First-principles data

[optB86b-vdW] YFe3 (R-3m): volume = 15 Å³/atom
[revPBE] L12 YPt3 (Pm-3m): volume = 18 Å³/atom; vs measured: volume 16.84 Å³/atom (diffraction)
[B3LYP] Heusler AlZrPd2 (No. 225): volume = 17 Å³/atom
[r²SCAN+D4] HoMnO3 (P63cm): volume = 12 Å³/atom; vs measured: volume 12.43 Å³/atom (diffraction)